Simulation summary

We ran optPBE-vdW on Mo3RuCN3 in Pm, monoclinic and found that its formation energy is -0.21 eV per atom.

We ran hybrid DFT (HSE06) on FeCo2Pt in P4/mmm and found that its formation energy is -0.42 eV per atom.

We ran DFT (r2SCAN) on MoPt3 in I4/mmm, tetragonal and found that its lowest optical phonon frequency at Γ (imaginary shown as negative) is 122.7 cm-1.

We ran DFT (r2SCAN) on A15 V3Au ((001) biaxial strain, ε = +1.2%) (remark: doubtful: the average over energy may be far from the value at the Fermi level itself, and can even change the other way) and found that its density of electronic states g(E) within roughly 0.2 eV on either side of the Fermi level is 1.642 states/eV per atom.

When MgCdO2 in C2/c, monoclinic is calculated with DFT (r2SCAN), the atomic volume is 11.7 A^3/atom.

We ran rev-vdW-DF2 on 4H-stannic sulfide in P6_3mc, hexagonal ((0001) biaxial strain, ε = +1%) and found that its computed lowest direct band-gap energy E_dir is 1.318 eV. In experiments on unstrained SnS2 (P-3m1), the smallest direct gap is 2.88 eV (optical measurement).

When RbAsS2 in Cc, monoclinic (+2% (010) biaxial strain, out-of-plane dimension fixed) is calculated with SCAN+rVV10, the computed energy gap is 2.19 eV.

We ran vdW-DF-cx on Mg4Pt2GaSi in P-6m2, hexagonal and found that its density of electronic states g(E) within roughly 0.2 eV on either side of the Fermi level is 0.158 states/eV per atom.

We ran HSEsol on Ir4PdAuZn6 in I4/mmm and found that its atomic volume is 13.6 A^3/atom.

We ran DFT (r2SCAN) on ScNbO4 (scandium orthoniobate) in I4_1/a, tetragonal and found that its formation energy is -3.34 eV per atom.

When Mn3Ni2 in Immm, orthorhombic is calculated with DFT-PBEsol, the formation energy is 0.06 eV per atom.

When H2SeCl in P1 is calculated with rVV10 (remark: without LO-TO splitting), the top zone-centre optical mode is 2339 cm-1.

When SrHgSi in P6_3/mmc, hexagonal (uniaxial strain ∥ [0001]: +2.4%) is calculated with PET-MAD-S 1.6 (machine-learned potential) (remark: without LO-TO splitting), the top zone-centre optical mode is 246 cm-1.

We ran sX-LDA on CoPtSe4 in P2/m (+3% uniaxial strain along [010]) and found that its computed energy gap is 0.00 eV.

We ran PET-OMat-S (machine-learned potential) on Ca2AuBi in Fm-3m, cubic ((001) biaxial strain, ε = -0.75%) and found that its lowest optical phonon frequency at Γ (imaginary shown as negative) is 41.03 cm-1.

When LaRh2Zn3 in P6/mmm, hexagonal is calculated with PET-MAD-S 1.6 (machine-learned potential), the Hill shear modulus is 33.53 GPa, the isotropic Young's modulus in the Voigt–Reuss–Hill (VRH) scheme is 90.88 GPa, the C11 is 120.5 GPa, the C12 is 83.97 GPa, the C13 is 92.31 GPa and the C33 is 189.9 GPa.